Computed values

compound; space group; method; remark; result; measured
ordered In0.5Ga0.5Bi; #115; PBEsol; -; theoretical band-gap energy 0.00 eV; -
C15 CaPd2(331) surface; #227; r2SCAN; -; work function Φ 3.25 eV; -
beta-PbO; Pbcm; rev-vdW-DF2; -; volume per atom 19.9 Å³ per atom; volume 19.22 Å³/atom (diffraction)
Al2SiTe; #122; MPB, on r2SCAN+rVV10 with the gap of HSE06; the shortest wavelength that was tried; min. wavelength for anomalous dispersion (negative β2) in a waveguide 873 nm; -
double perovskite Ca2AlTaO6; -; HSE06; -; theoretical Eg (direct) 5.96 eV; -
Sr3(BO3)2; #58; HSE06; -; theoretical band-gap energy 5.30 eV; -
HfPtAl; P-62m; the bands' velocities (r2SCAN, with PBEsol's spin-orbit correction); -; ħω_p (r2SCAN, incl. any SOC correction) 3.27 eV; -
Fe6Ga; #166; r2SCAN+rVV10; -; "theoretical density 8.14 g cm⁻³; energy relative to competing phases 5 meV atom⁻¹; cohesion energy 4.73 eV per atom; electronic density of states at the Fermi level N(EF) 0.42 per eV per atom"; -
Fe6Ga2C; #123; r2SCAN+DMFT at 600 K with a fixed double counting, paramagnetic, with an assumed rate for phonons; -; "ρ_DMFT(600 K) 125 μΩ·cm; Seebeck coefficient S at T = 600 K from dynamical mean-field theory 3.9 μV K⁻¹"; -
InS; P3m1; r2SCAN with independent particles and HSE06's gap, at long wavelengths; -; "static birefringence Δn (IPA) 0.096; zero-frequency IPA refractive index n(0) 2.61"; -
Ca3Ge2O7(100) surface; #36; r2SCAN; -; E_vac − E_VBM 4.47 eV; -
BaTaSe3; #194; r2SCAN; -; formation enthalpy -1.52 eV per atom; -